orthorhombic TiNb3Ga4 in #25; vdW-DF3-opt1; electronic DOS in a window of about ±0.2 eV centered on the Fermi energy: 0.408 states/eV per atom
Zr2TiPtSe8 in P2/m, at 4 GPa; v2-sregTM; electronic DOS in a window of about ±0.4 eV centered on the Fermi energy: 0.219 states/eV per atom
Sc2SSe2 in C2/m; DFT-HSE06; computed lowest direct bandgap: 2.390 eV
tetragonal ordered Hf0.5Ti0.5O2 in #113; DFT-r2SCAN; harmonic mean of the directional hole effective masses: 2.222 m_0
orthorhombic BaSrRu2O6 in #44, +1.5% strain along [001], no Poisson relaxation; DFT-PBEsol; net spin moment: 0.35 μ_B/atom
hexagonal barium nickel trioxide (BaNiO3) in #186, (10-10) biaxial strain, ε = +2%; DFT-PBEsol (remark: doubtful); me*: 1.56 m_0
α-NbO2 in I41/a, +0.5% biaxial strain in the (001) plane; DFT-r2SCAN; mean atomic volume: 11.8 A^3/atom [lab value: unstrained NbO2 (I41/a): volume 11.72 Å³/atom (diffraction)]
trigonal B6NP4As in #156; r2SCAN0; computed lowest direct bandgap: 1.870 eV